crystal  symmetry  method  density [g/cm³]  mean distance to the nearest neighbour [Å]  lattice constant a [Å]  lattice constant b [Å]  lattice constant c [Å]  mean distance from As to its 2 nearest neighbours [Å]  observed
Na2AuAs  Cmcm  DFT (PBE)  5.661  2.765  8.919  7.066  5.918  2.527  a = 8.871 Å (on the paper's own axes)